First-principles data

| Compound | Space group | System | Method | Remark | Result | experiment |
|---|---|---|---|---|---|---|
| ZnMg2Li | Fm-3m, No. 225 | - | MACE-MPA-0 (machine-learned potential) | - | longitudinal speed of sound in a polycrystal 4.840 km/s; transverse speed of sound in a polycrystal 2.896 km/s; elastic Debye temperature 364.0 K | - |
| cubic perovskite strontium titanate | - | pressure: 4.5 GPa | MACE-MPA-0 (machine-learned potential) | - | bulk modulus 191 GPa | SrTiO3 (cubic perovskite, Pm-3m) at ambient pressure: bulk modulus 174 GPa (adiabatic) |
| zirconium silicate | F-43m, No. 216 | - | PBE | - | volume 23.8 Å³/atom | ZrSiO4 (I41/amd): volume 10.93 Å³/atom (diffraction) |
| tsumoite (bismuth monotelluride) | - | - | GFN1-xTB (tight binding) | - | bulk modulus 72 GPa | - |
| W3Al | Pm-3n | - | PET-OMat-S (machine-learned potential) | without LO-TO splitting | highest zone-center phonon frequency 342 cm-1 | - |
| LaGdO3 | P3m1 | +1% biaxial strain in the (0001) plane | PBE | - | lattice constant a 3.884 Å; lattice constant c 6.001 Å; density 7.288 g/cm³; mean distance to the nearest neighbour 2.365 Å; shortest distance from La to its first shell of neighbours 2.372 Å; longest distance from La to its first shell of neighbours 2.640 Å | - |
| δ′-NbN | P63/mmc | +3% uniaxial strain along [0001] | rVV10 | - | volume 11.2 Å³/atom | unstrained NbN (P63/mmc): volume 10.55 Å³/atom (diffraction) |
| tetragonal YLiO2 | I41/amd, No. 141 | - | TPSS | - | formation energy -2.99 eV/atom | - |